First-principles data

## Sr(NO3)2 in Pa-3
r2SCAN+D3 results
isotropic shear modulus: 14.8 GPa
isotropic Young's modulus: 39.3 GPa
isotropic Poisson's ratio: 0.333
elastic constant C11: 51.1 GPa
elastic constant C12: 33.4 GPa
elastic constant C13: 33.4 GPa
measured: shear modulus = 13.8 GPa (298 K, Hill average of single-crystal elastic constants), Young's modulus = 30.9 GPa (293 K, Hill average of single-crystal elastic constants), Poisson's ratio = 0.302 (298 K, Hill average of single-crystal elastic constants), C11 = 42.5 GPa (at 293 K), C12 = 29.21 GPa (293 K, ultrasonic)

## beta-dimolybdenum nitride
revTPSS results
net magnetic moment: 0.00 μB per atom

## KIn(TeO3)2 in Pnma, on the r2SCAN structure
GLLB-SC results
computed band gap: 4.94 eV

## mullite-type Bi2Fe4O9, lattice parameters and atomic positions from r2SCAN+U
LAK results
computed least direct gap: 2.04 eV
measured: Bi2Fe4O9 (Pbam): smallest direct gap = 2.8 eV (film, optical)

## hexagonal tungsten tetraboride in P63/mmc
BLYP results
isotropic shear modulus: 178 GPa
isotropic Young's modulus: 439 GPa
isotropic Poisson's ratio: 0.230
elastic constant C11: 506 GPa
elastic constant C12: 104 GPa
elastic constant C13: 97.2 GPa

## tetragonal TlSe in I4/mcm
PBE results
longitudinal speed of sound: 2.06 km/s
transverse speed of sound: 1.08 km/s
Debye temperature: 112 K
measured: Debye temperature = 180 K (tetragonal)

## orthorhombic LaNi in Cmcm
AM05 results
volume: 21.7 Å³ per atom

## monoclinic sodium iridate in C2/m
PBE0 results
remark: the highest polar mode's
TO phonon at Γ: 587 cm⁻¹

## 1T-chromium ditelluride in P-3m1
MS2 results
spin moment of Cr: 2.68 μB

## BaGd2ZnO5 in Pnma
LDA results
lattice constant a: 12.251 Å
lattice constant b: 5.666 Å
lattice constant c: 7.014 Å
measured: a = 12.497, b = 5.776, c = 7.16 Å (diffraction, on the paper's own axes)

## kyawthuite (bismuth antimonate) in C2/c
r2SCAN results
remark: the highest polar mode's
TO phonon at Γ: 702 cm⁻¹

## cubic germanium(II) telluride
r2SCANh results
lattice constant a: 5.964 Å
measured: a = 6.01 Å (rocksalt)

## orthorhombic PbFeO(BO3) in Pnma
optB86b-vdW results
lattice constant a: 6.565 Å
lattice constant b: 5.927 Å
lattice constant c: 8.793 Å
measured: a = 6.984, b = 5.974, c = 8.345 Å (diffraction, on the paper's own axes)

## orthorhombic lead hafnium oxide in Pbam
BEEF-vdW results
formation energy: -2.56 eV per atom

## GdVO4 in I41/amd
revPBE results
computed band gap: 2.97 eV

## gamma-silver tungsten oxide
LDA results
lattice constant a: 9.119 Å
measured: a = 9.335 Å (powder X-ray diffraction)

## rock-salt BaSe in Fm-3m
HSE06 results
highest phonon at Γ with LO-TO splitting: 171 cm⁻¹
LO phonon at Γ: 171 cm⁻¹
measured: zone-centre LO phonon = 156 cm⁻¹

## olivine lithium nickel phosphate
PBE results
lattice constant a: 10.113 Å
lattice constant b: 5.920 Å
lattice constant c: 4.722 Å
measured: a = 10.03, b = 5.847, c = 4.677 Å (olivine, orthorhombic, single crystal, 300 K, Pnma setting, neutron diffraction, on the paper's own axes)

## 2H-stannic sulfide in P-3m1
PBE0 results
remark: without LO-TO splitting
highest zone-center phonon frequency: 356 cm⁻¹
measured: highest zone-centre phonon = 339 cm⁻¹ (single crystal, room-temperature far-infrared reflectivity)

## α-titanium aluminium carbide 312
rev-vdW-DF2 results
elastic constant C33: 300 GPa
elastic constant C44: 122 GPa
elastic constant C66: 142 GPa

## anti-ReO3 cuprous nitride
HSE06+D3 results
remark: the highest polar mode's
TO phonon at Γ: 709 cm⁻¹

## c-boron nitride
SCAN results
remark: without LO-TO splitting
highest zone-center phonon frequency: 1047 cm⁻¹
measured: highest zone-centre phonon = 1056 cm⁻¹ (zinc blende (cubic), Raman scattering)

## orthorhombic BaV2O6·H2O in P212121
PBE0 results
computed band gap: 5.66 eV

## MnAl2O4 spinel in Fd-3m
HSE06 results
computed least direct gap: 4.61 eV